Calculations on C₂H₇NS (Cc) with r2SCAN+rVV10 yield a hole mass (harmonic mean over directions) of 1.295 m_e. Calculations on Ba₂FePtO₆ (Fm3̄m) ((110) biaxial strain, ε = -0.8%) with MACE-MPA-0 (machine-learned potential) yield an energy relative to the unstrained cell of 1.447 meV/atom and a mean in-plane stress, positive in tension of -2.181 GPa. Calculations on In₅GaP₆ (P3m1) with GW (G0W0 from PBE) yield a calculated band gap of 1.10 eV. With HSE06, we obtain for CuIn5 (P4/mmm) (-4.5% biaxial strain in the (100) plane) a volume of 22.9 Å³ per atom. With r²SCAN, we obtain for Co3Ru (P-6m2) (remark: doubtful: it includes the strain energy of another functional's geometry) a formation energy of 0.16 eV per atom. Calculations on CoIn₂S₄ (I4̄) with vdW-DF2 yield an electron effective mass of 0.97 electron masses. With LDA, we obtain for Cd₈SeTe₇ (Pmm2) (at the lattice parameters of Hg₈SeTe₇) a calculated smallest direct gap of 0.301 eV. With PBEsol, we obtain for CoSi2 (C2/m) a density of states within about 0.2 eV of the Fermi level of 0.397 states/eV per atom and an energy relative to the I4/mcm structure of 9.82 meV/atom. With HSE06, we obtain for MgCd2Sn2S5 (R-3m) (on the lattice of MgCd2Sn2Se5) a calculated band gap of 1.13 eV. With SevenNet-l3i5 (machine-learned potential), we obtain for Cu (Fm-3m) a shear modulus (Hill average) of 40.26 GPa, a Young's modulus (Hill average) of 111.2 GPa, an elastic constant C11 of 182.6 GPa, an elastic constant C12 of 141.8 GPa, an elastic constant C44 of 63.27 GPa and a Poisson's ratio (Hill average) of 0.381. Experiment gives it a shear modulus of 44.1 GPa (291 K), a Young's modulus of 125 GPa (fcc), a C11 of 168.7 GPa (fcc, 300 K, resonant ultrasound spectroscopy), a C12 of 123 GPa (fcc, single crystal, 298 K), a C44 of 75.3 GPa (fcc) and a Poisson's ratio of 0.34 (isotropic). With r2SCAN+D3(BJ), we obtain for arsenic monoselenide (AsSe) (P2₁/c) (under an applied pressure of 6 GPa) a volume of 21.8 Å³ per atom. In the lab, AsSe (P21/c) at ambient pressure shows a volume of 26.68 Å³/atom (diffraction). Calculations on chalcopyrite silver aluminium diselenide (uniaxial [001] strain of -1%) with HSE06 yield a mean transverse strain of 0.391 %. Calculations on InAl₅As₃P₃ (P3m1) (under an applied pressure of 1.5 GPa) with HSE06 yield a volume of 22.1 Å³ per atom. With RPA@PBEsol, we obtain for W4GeC2As (P-6m2) (remark: doubtful: it includes the strain energy of another functional's geometry) a formation energy of 0.16 eV per atom. With PBEsol+SOC, we obtain for Cr₃PtN (P4̄m2) a density of states within about 0.4 eV of the Fermi level of 1.044 states/eV per atom, a largest spin moment on one atom of 1.190 μB and a largest orbital moment on one atom, in size of 0.041 μB. With r²SCAN, we obtain for Au₂CuSbS₄ (I4̄2m) a volume of 22.0 Å³ per atom. With r²SCAN, we obtain for La₃VSb₅ (P6₃/mcm) a spin polarisation near the Fermi level of 38.09 % and a largest spin moment on one atom of 2.039 μB. With rVV10, we obtain for HfZr2TiTe8 (P2/m) (at 8 GPa) a volume of 26.0 Å³ per atom. With HSE06, we obtain for YMn2Ga2 (I4/mmm) (remark: not the ground state) a calculated band gap of 0.00 eV. Calculations on La2Si2O7 (C2/m) with HSE06 yield a lattice constant a of 7.240 Å, a lattice constant b of 9.495 Å, a lattice constant c of 4.787 Å, a density of 4.585 g/cm³, a mean distance to the nearest neighbour of 1.770 Å and a β of the conventional cell of 101.0 °. Experimentally, La2Si2O7 (monoclinic, P21/c) has a density of 4.85 g/cm³. Calculations on Mg₃WO₆ (R3) with optB88-vdW yield a lowest optical phonon at the zone centre (negative if imaginary) of 183.8 cm⁻¹. With PBEsol, we obtain for TiWIrCu (Pm) (at the lattice parameters of TiWNiCu) a density of states within about 0.2 eV of the Fermi level of 0.642 states/eV per atom. Calculations on C₄H₁₂Pb (Pnma) with r2SCAN+rVV10 yield a calculated band gap of 4.41 eV. Calculations on Lu₂Si₂Se₇ (C2/m) with MACE-MPA-0 (machine-learned potential) yield a shear modulus (Hill average) of 19.95 GPa, a Young's modulus (Hill average) of 52.23 GPa, a Poisson's ratio (Hill average) of 0.309, a longitudinal speed of sound in a polycrystal of 3.769 km/s, a transverse speed of sound in a polycrystal of 1.980 km/s and an elastic Debye temperature of 215.9 K. Calculations on tantalum(IV) selenide (TaSe₂) (P6̄m2) with HSE06+D3(BJ) yield a calculated band gap of 0.00 eV. As measured, TaSe2 (phase not stated) has a band gap of 0 eV (a metal, no gap). Calculations on CaZnC2O6 (R-3) with MS1 yield a hole mass (harmonic mean over directions) of 2.345 m_e. Calculations on Mg₄Bi₂N (I4/mmm) with r²SCAN yield an elastic constant C33 of 101.0 GPa, an elastic constant C44 of 13.93 GPa, a Poisson's ratio (Hill average) of 0.341, a longitudinal speed of sound in a polycrystal of 3.810 km/s, a transverse speed of sound in a polycrystal of 1.872 km/s and an elastic Debye temperature of 229.7 K. Calculations on Pb2SiS4 (Ama2) with DSH yield a calculated smallest direct gap of 2.665 eV. With r²SCAN, we obtain for WNi₄ (I4/m) (uniaxial [110] strain of -1.2%) a density of states within about 0.2 eV of the Fermi level of 0.879 states/eV per atom, an energy relative to the unstrained cell of 1.311 meV/atom and a uniaxial stress, positive in tension of -2.800 GPa. Calculations on NbMoS₄ (R3m) with rVV10 yield a calculated band gap of 0.00 eV. Calculations on β-trilithium tantalate (uniaxial [100] strain of -3%) with PBEsol yield a calculated smallest direct gap of 4.551 eV. In the lab, unstrained Li3TaO4 (C2/c) shows a smallest direct gap of 4.85 eV (diffuse reflectance). With MACE-MPA-0 (machine-learned potential), we obtain for MgCo₄Zn₃ (P4/mmm) (remark: doubtful: it relaxed to a cell whose proportions differ from the given one's by over 8%) a lowest optical phonon at the zone centre (negative if imaginary) of -34.44 cm⁻¹.